Computed values

formula; space group; case; method; remark; result; observed
orthorhombic Ni2Zn; Immm; -; DFT (r2SCAN); -; "crystallographic density D_x 9.062 g/cm3; average nearest-neighbor distance ⟨d_NN⟩ 2.494 Å; lattice constant a 2.536 Å; b 3.495 Å; lattice constant c 7.557 Å; average distance from the Zn site to its 12 nearest neighbors 2.511 Å"; -
Sr2Y4Au4ZnAgIn6; Imm2; -; DFT (r2SCAN); -; "crystallographic density D_x 8.492 g/cm3; average nearest-neighbor distance ⟨d_NN⟩ 2.941 Å; lattice constant a 7.841 Å; b 13.73 Å; lattice constant c 7.921 Å; average distance from the Sr site to its 11 nearest neighbors 3.288 Å"; -
Cs4MgAs2; R-3m; -; hybrid DFT (HSE06); -; "crystallographic density D_x 3.396 g/cm3; average nearest-neighbor distance ⟨d_NN⟩ 3.177 Å; lattice constant a 6.402 Å; lattice constant c 29.17 Å; average distance from the Mg site to its 2 nearest neighbors 2.460 Å"; -
monoclinic Ag3CrH6; C2/m; -; DFT (PBEsol); -; "crystallographic density D_x 6.885 g/cm3; average nearest-neighbor distance ⟨d_NN⟩ 1.776 Å; lattice constant a 8.895 Å; b 5.038 Å; lattice constant c 4.734 Å; lattice parameter β (conventional cell) 119.8 degrees"; -
PtC; R-3m; -; r2SCAN+rVV10; -; "crystallographic density D_x 14.28 g/cm3; average nearest-neighbor distance ⟨d_NN⟩ 2.058 Å; lattice constant a 3.420 Å; lattice constant c 14.27 Å; average distance from the C site to its 7 nearest neighbors 2.270 Å"; -
rhombohedral Ca2Cu3Zn; R-3m; -; DFT (PBEsol); -; "crystallographic density D_x 5.369 g/cm3; average nearest-neighbor distance ⟨d_NN⟩ 2.767 Å; lattice constant a 5.321 Å; lattice constant c 12.72 Å; average distance from the Cu site to its 12 nearest neighbors 2.867 Å"; -
cubic MnTe2; Fd-3m; -; r2SCAN+rVV10; -; "crystallographic density D_x 6.333 g/cm3; average nearest-neighbor distance ⟨d_NN⟩ 2.708 Å; lattice constant a 10.92 Å; shortest distance between manganese and a neighbouring atom 2.708 Å"; MnTe2 (Pa-3): density = 6.15 g/cm³ (from lattice constant)
orthorhombic PdPb; Cmcm; -; DFT (r2SCAN); -; "crystallographic density D_x 11.78 g/cm3; average nearest-neighbor distance ⟨d_NN⟩ 2.812 Å; lattice constant a 4.281 Å; b 7.411 Å; lattice constant c 5.573 Å; average distance from the Pb site to its 6 nearest neighbors 2.837 Å"; -
hexagonal Hf3PdCoPtAl3; P-6; -; DFT (r2SCAN); -; "crystallographic density D_x 10.87 g/cm3; average nearest-neighbor distance ⟨d_NN⟩ 2.601 Å; lattice constant a 7.108 Å; lattice constant c 3.410 Å; average distance from the Pt site to its 6 nearest neighbors 2.540 Å"; -
monoclinic LuSc5SiSe3S2; Cm; -; DFT (r2SCAN); -; "crystallographic density D_x 5.042 g/cm3; average nearest-neighbor distance ⟨d_NN⟩ 2.655 Å; lattice constant a 6.616 Å; b 11.46 Å; lattice constant c 6.709 Å; lattice parameter β (conventional cell) 109.3 degrees"; -
orthorhombic AlB2N2Sb; Imm2; -; DFT (PBEsol); -; "crystallographic density D_x 3.571 g/cm3; average nearest-neighbor distance ⟨d_NN⟩ 1.876 Å; lattice constant a 2.630 Å; b 15.52 Å; lattice constant c 4.519 Å; average distance from the Sb site to its 8 nearest neighbors 2.953 Å"; -
triclinic C8H5FN2O6; P-1; -; rVV10; -; "crystallographic density D_x 1.764 g/cm3; average nearest-neighbor distance ⟨d_NN⟩ 1.219 Å; lattice constant a 4.805 Å; b 9.212 Å; lattice constant c 10.83 Å; F-site bond distance averaged over the first neighbor shell 1.344 Å"; -
Ru2Ni3PtAl6; P4/mmm; -; DFT (r2SCAN); -; "crystallographic density D_x 7.974 g/cm3; average nearest-neighbor distance ⟨d_NN⟩ 2.527 Å; lattice constant a 3.005 Å; lattice constant c 16.95 Å; average distance from the Ni site to its 8 nearest neighbors 2.535 Å"; -
α-Ti3Au; Pm-3m; -; DFT (r2SCAN); -; "crystallographic density D_x 8.470 g/cm3; average nearest-neighbor distance ⟨d_NN⟩ 2.869 Å; lattice constant a 4.057 Å; average distance from the Au site to its 12 nearest neighbors 2.869 Å"; a = 4.147 Å (diffraction)
orthorhombic Fe3In2Si4; Cmcm; -; DFT (r2SCAN); -; "crystallographic density D_x 6.826 g/cm3; average nearest-neighbor distance ⟨d_NN⟩ 2.395 Å; lattice constant a 3.657 Å; b 12.96 Å; lattice constant c 10.46 Å; average distance from the In site to its 11 nearest neighbors 2.783 Å"; -
orthorhombic GdScCu4; Pmma; -; DFT (PBEsol); -; "crystallographic density D_x 7.801 g/cm3; average nearest-neighbor distance ⟨d_NN⟩ 2.538 Å"; -
D022 Mn3Ga; -; at a pressure of 4 GPa; DFT (r2SCAN); -; "crystallographic density D_x 7.816 g/cm3; average nearest-neighbor distance ⟨d_NN⟩ 2.564 Å; shortest distance between gallium and a neighbouring atom 2.564 Å"; Mn3Ga (tetragonal, I4/mmm) at ambient pressure: density = 7184 kg/m³, or 7.184 g/cm³ (300 K, from X-ray cell)
ε-CoSi; -; (110)-plane biaxial strain: -3%; DFT (r2SCAN); -; "crystallographic density D_x 7.119 g/cm3; average nearest-neighbor distance ⟨d_NN⟩ 2.251 Å; shortest bond length from Co to its first coordination sphere 2.238 Å; first-shell Co bond distance (max.) 2.759 Å; strain perpendicular to the (110) plane 2.466 %"; unstrained CoSi (cubic, P213): density = 6.65 g/cm³
La4GeP2Se; Imma; -; DFT (r2SCAN); -; "crystallographic density D_x 5.555 g/cm3; average nearest-neighbor distance ⟨d_NN⟩ 3.034 Å; lattice constant a 8.651 Å; b 8.679 Å; lattice constant c 12.25 Å"; -
CrSO6; P4/mmm; -; DFT (r2SCAN); -; "crystallographic density D_x 3.477 g/cm3; average nearest-neighbor distance ⟨d_NN⟩ 1.662 Å; lattice constant a 3.516 Å; lattice constant c 6.956 Å; average distance from the S site to its 6 nearest neighbors 1.673 Å"; -
tetragonal Mn5SeTe4; I-4m2; -; hybrid DFT (HSE06); not the ground state; "crystallographic density D_x 4.537 g/cm3; average nearest-neighbor distance ⟨d_NN⟩ 2.725 Å; lattice constant a 4.481 Å; lattice constant c 31.51 Å; average distance from the Mn site to its 4 nearest neighbors 2.740 Å"; -
orthorhombic RuPt; Pmma; -; DFT (r2SCAN); -; "crystallographic density D_x 17.01 g/cm3; average nearest-neighbor distance ⟨d_NN⟩ 2.696 Å; lattice constant a 4.433 Å; b 2.746 Å; lattice constant c 4.750 Å; average distance from the Pt site to its 12 nearest neighbors 2.738 Å"; -
monoclinic B4N2PAs; Cm; -; DFT (r2SCAN); -; "crystallographic density D_x 3.582 g/cm3; average nearest-neighbor distance ⟨d_NN⟩ 1.612 Å; lattice constant a 11.98 Å; b 2.666 Å; lattice constant c 5.247 Å; lattice parameter β (conventional cell) 101.6 degrees"; -
trigonal CrTiSiC3; P3m1; -; DFT (r2SCAN); -; "crystallographic density D_x 3.932 g/cm3; average nearest-neighbor distance ⟨d_NN⟩ 1.928 Å; lattice constant a 3.166 Å; lattice constant c 7.975 Å; average distance from the Cr site to its 4 nearest neighbors 1.944 Å"; -